According to r2SCAN+rVV10, InAl₂BiSb₂ (space group I4̄m2, tetragonal) has a ΔE_f of -0.1 eV per atom.
At the HSE06 level, KGeSb (space group Pnma) shows a computed smallest direct gap of 1.65 eV.
According to r2SCAN+D4, ordered WSe₀.₅S₁.₅ (space group P6₃/mmc, hexagonal) has a bulk modulus B_0 of 55 GPa.
According to r2SCAN+rVV10, HgMoAsPSe2 (space group P3m1) has a volume per atom of 22 Å3/atom.
According to r2SCAN, TiVTc2 (space group Fm-3m) has a shear modulus of 100 GPa and a Young's modulus (Y) of 264 GPa.
At the r2SCAN level, MnFe (space group Pm3̄m, cubic) shows a bulk modulus B_0 of 118 GPa.
At the Boltzmann equation in r2SCAN level, α-cesium monoantimonide (temperature: 300) shows an avg. lattice thermal conductivity (LTC) at 300 K with the r2SCAN meta-GGA of 0.25 W/m-K, a 300 K lattice thermal conductivity (LTC) in the lowest-κ direction from r2SCAN Boltzmann transport calculations of 0.19 W/m-K, a ratio of largest to smallest principal lattice thermal conductivity at 300 K from the phonon Boltzmann equation at the r²SCAN level of 1.94, a r2SCAN Boltzmann-equation mean phonon linewidth relative to frequency at 300 K of 4.60 % and an off-diagonal share of the lattice thermal conductivity at 300 K from r2SCAN Boltzmann transport of 29.00 %.
At the Slack's formula on r2SCAN's elastic constants level, Li2Ca8O9 (space group R-3m) shows a phonon thermal conductivity at T = 300 K (Slack model) of 17.2 W/m-K.
According to r2SCAN, Ta₆O(130) surface (space group Fddd, orthorhombic) has a surface formation energy of 2.5 J m-2.
In experiments on TaP (I41md), the highest zone-centre phonon is 411 cm⁻¹ (single crystal, Raman at room temperature). According to a learned potential, harmonic, on a structure that the potential relaxed and DFT didn't, tantalum phosphide (TaP) (space group P6₃/mmc, hexagonal) has a wavenumber of the lowest-lying q = 0 optical phonon computed with an ML potential (negative for an unstable mode) of 149 cm^-1, a highest Γ-point phonon frequency without LO-TO splitting (machine-learning potential) of 424 cm^-1, a lowest cell-doubling zone-boundary phonon frequency (MLIP, imaginary modes shown as negative) of 104 cm^-1, a wavenumber of the largest imaginary mode from a machine-learned force field (written as negative, 0 if absent) of 0 cm^-1, a maximum phonon frequency (machine-learning potential) of 424 cm^-1 and an average phonon frequency from a machine-learning interatomic potential of 247 cm^-1.
At the G0W0@r2SCAN level, SbI₄ (space group P4̄3m, cubic) shows a G0W0 band narrowing at the Fermi level (r2SCAN starting point) of -25 %, an occupied band width W_occ (G0W0 starting from r²SCAN) of 3.36 eV and a G0W0 quasiparticle weight at the Fermi level (r2SCAN starting point) of 0.60.
At the PBEsol level, TiNbRu₄Ga₂ (space group P4/mmm, tetragonal) shows a shear modulus of 102 GPa and a Young's modulus (Y) of 268 GPa.
At the r2SCAN level, Sc2SeS (space group P63/mmc) (spin-orbit: if heavy) shows a phonon-limited resistivity at 300 K along the most conductive direction (r2SCAN, with any spin-orbit correction) of 33.63 micro-ohm cm, a resistivity anisotropy ρ_max/ρ_min (r2SCAN, with any spin-orbit correction) of 2.89, a phonon contribution to the resistivity at 77 K from Ziman's formula with the r2SCAN functional and any spin-orbit coupling (SOC) correction of 5.10 micro-ohm cm, a temperature coefficient of the phonon-limited resistivity at 300 K (r2SCAN, with any spin-orbit correction) of 0.380 % per K, a τ_Drude (300 K, r2SCAN, SOC-corrected where applicable) of 16.9 fs and a r2SCAN plasma energy including any spin-orbit correction of 2.59 eV.
According to r2SCAN, Ni₁₅Zn₄As(100) surface (space group P4/mmm, tetragonal) has a surface formation energy of 2.1 J m-2.
According to r2SCAN, Ta₈MoGa₂Ge (space group Cccm, orthorhombic) has a magnetic moment per atom of 0.0 μB/atom.
According to rev-vdW-DF2, Pb₃AuSbS₅ (space group Cm, monoclinic) has a ρ of 7.11 g cm⁻³ and an energy relative to competing phases of 55 meV per atom.